Computed values

- Re3Pt4 (0001) surface [P63/m]: r2SCAN surface energy per unit area 2.32 J/m2
- Ca2Mg3AgAs4 [P-3m1], neutral point defect Vac(Ca): r2SCAN change in total cell magnetization due to one vacancy 0.00 Bohr magnetons
- AlTa4S8 (01-12) surface [R3m]: r2SCAN molecular CH4 adsorption energy (DFT, r2SCAN) -0.10 eV
- Zr2SnN [P63/mmc]: r2SCAN magnetic moment per atom 0.00 μ_B/atom
- Hf3GaPb2B3 [P321]: PBEsol magnetic moment per atom 0.00 μ_B/atom
- MoO2 (molybdenum dioxide) [I41/a]: r2SCAN mass density 6.46 g/cm^3, E_hull (compound itself excluded from the hull) -53 meV/atom, atomization energy per atom 5.88 eV/atom, density of states at the Fermi level 0.19 per eV per atom [expt.: MoO2 (P21/c): density = 6470 kg/m³ (298 K); MoO2 (monoclinic, P21/c): cohesive energy = 5.9898 eV per atom (0 K)]
- Ag2Nb2WO8F2 [Aem2]: r2SCAN+rVV10 enthalpy of formation -2.28 eV/atom
- TiNb3N6 [P21/m]: r2SCAN mass density 6.99 g/cm^3, E_hull (compound itself excluded from the hull) 71 meV/atom, atomization energy per atom 6.47 eV/atom, density of states at the Fermi level 0.15 per eV per atom
- Y2Si2O7 (yttrium pyrosilicate) [P-1]: r2SCAN+rVV10 elastic shear modulus 55 GPa, Young's modulus E 136 GPa [expt.: Y2Si2O7 (C2/m): shear modulus = 65 GPa; Y2Si2O7 (beta (type C), C2/m): Young's modulus = 188 GPa (ceramic, 300 K, nanoindentation)]
- La3Pd4Zn7 [C2/m]: r2SCAN bulk elastic modulus 89 GPa
- LiBaScS3 [Cmcm]: r2SCAN magnetic moment per atom 0.00 μ_B/atom
- Pd3Pb3Bi4 [P4/m], slab: large: r2SCAN (remark: +0.21 eV on another face) r²SCAN ΔE_ads(H) -0.10 eV
- Li3Al5Te8 [P1]: r2SCAN+rVV10 elastic shear modulus 14 GPa, Young's modulus E 37 GPa
- ordered In0.5Al0.5N [Pmc21], point defect Zr(Al): a hydrogen-like model (on r2SCAN+rVV10's band mass) (remark: a hydrogen-like estimate) Zr donor ionization energy 0.03 eV, ionisation energy of the defect's deepest level with respect to the closer band edge 0.03 eV
- Mg8Si7PoF48 [R-3]: r2SCAN magnetic moment per atom 0.00 μ_B/atom
- CuCdZnTe3 (110) surface [Cm]: r2SCAN+rVV10 surface energy per unit area 0.49 J/m2